{"formula": "N-Nb2O5", "sg": "C2/m", "case": "-1.2% biaxial strain in the (001) plane", "xc": "r2SCAN+D3(BJ)-ATM", "V/N [Å³/atom]": 13.8, "measured": "unstrained Nb2O5 (C2/c): volume 11.91 Å³/atom (diffraction)"}
{"formula": "Ca2AuO2I", "sg": "R-3m", "case": "+1.5% biaxial strain in the (10-10) plane", "xc": "PET-MAD-S 1.6+D3(BJ) (machine-learned potential)", "V/N [Å³/atom]": 21.5}
{"formula": "Cu₈Nb", "sg": "I4/mmm, tetragonal", "xc": "GGA-PBEsol", "V/N [Å³/atom]": 12.2}
{"formula": "IBrCl₂", "sg": "P1̄, triclinic", "xc": "vdW-DF-C09", "V/N [Å³/atom]": 29.4}
{"formula": "AgBiSiSe4", "sg": "I-4", "xc": "HSE06 hybrid DFT", "V/N [Å³/atom]": 28.1}
{"formula": "Ni₂Co₃GeSi₄", "sg": "Amm2, orthorhombic", "xc": "r2SCAN meta-GGA", "V/N [Å³/atom]": 10.9}
{"formula": "Fe₂MoB₄", "sg": "Immm, orthorhombic", "case": "+2% (001) biaxial strain", "xc": "MACE-MPA-0 (machine-learned potential)", "V/N [Å³/atom]": 8.4, "measured": "unstrained Fe2MoB4 (Immm): volume 8.47 Å³/atom (diffraction)"}
{"formula": "Ir₂MnLa₂", "sg": "C2/m, monoclinic", "xc": "GGA-PBEsol", "V/N [Å³/atom]": 21.1}
{"formula": "InCoCa", "sg": "Pnma, orthorhombic", "case": "pressurized to 1 GPa", "xc": "MACE-MPA-0 (machine-learned potential)", "V/N [Å³/atom]": 21.2}
{"formula": "Cu₂LuO₄", "sg": "I4₁/a, tetragonal", "case": "uniaxial strain ∥ [001]: -2%", "xc": "SevenNet-l3i5 (machine-learned potential)", "V/N [Å³/atom]": 10.6}
{"formula": "HgMgPb₂S₄", "sg": "Pmm2, orthorhombic", "xc": "SevenNet-0 (machine-learned potential)", "V/N [Å³/atom]": 23.6}
{"formula": "Sc3PtAu2", "sg": "P4/mmm", "xc": "r2SCAN meta-GGA", "V/N [Å³/atom]": 18.8}
{"formula": "Sb₅Se₄", "sg": "I4/m, tetragonal", "xc": "GGA-PBEsol", "V/N [Å³/atom]": 26.2}
{"formula": "Sn₃MgPbSe₂Te₃", "sg": "Amm2, orthorhombic", "xc": "GGA-PBEsol", "V/N [Å³/atom]": 28.7}
{"formula": "WIr2Co", "sg": "I4/mmm", "xc": "r2SCAN meta-GGA", "V/N [Å³/atom]": 13.9}
{"formula": "normal spinel Al₂MgO₄", "xc": "MACE-MPA-0 (machine-learned potential)", "V/N [Å³/atom]": 9.7, "measured": "volume 9.42 Å³/atom (diffraction)"}
{"formula": "TlCs₂Cl₅", "sg": "I4mm, tetragonal", "case": "uniaxial strain ∥ [110]: -1.5%", "xc": "PET-OMat-S (machine-learned potential)", "V/N [Å³/atom]": 39.6, "measured": "unstrained TlCs2Cl5 (Pnma): volume 32.49 Å³/atom (diffraction)"}
{"formula": "Ti6NiAl", "sg": "Pm-3", "case": "+1% biaxial strain in the (001) plane", "xc": "HSE06 hybrid DFT", "V/N [Å³/atom]": 15.9}
{"formula": "2H-SnS₂", "xc": "PET-MAD-S 1.6+D3(BJ) (machine-learned potential)", "V/N [Å³/atom]": 22.9}
{"formula": "Pt₂K₄Te₃Se", "sg": "Cm, monoclinic", "xc": "MACE-MPA-0 (machine-learned potential)", "V/N [Å³/atom]": 32.3}
{"formula": "AlSc6InN8", "sg": "C2/m", "xc": "GGA-PBEsol", "V/N [Å³/atom]": 11.1}
{"formula": "AlRbP", "sg": "C2/m, monoclinic", "case": "uniaxial strain ∥ [010]: -0.8%", "xc": "HSE06 hybrid DFT", "V/N [Å³/atom]": 25.9}
{"formula": "cubic perovskite NbSrO₃", "case": "pressurized to 10 GPa", "xc": "MACE-MPA-0 (machine-learned potential)", "V/N [Å³/atom]": 12.9, "measured": "NbSrO3 (Pnma) at ambient pressure: volume 13.07 Å³/atom (diffraction)"}
{"formula": "Ti₅Te₄", "sg": "I4/m, tetragonal", "case": "uniaxial strain ∥ [110]: -2%", "xc": "PET-MAD-S 1.6 (machine-learned potential)", "V/N [Å³/atom]": 21.6, "measured": "unstrained Ti5Te4 (I4/m): volume 21.65 Å³/atom (diffraction)"}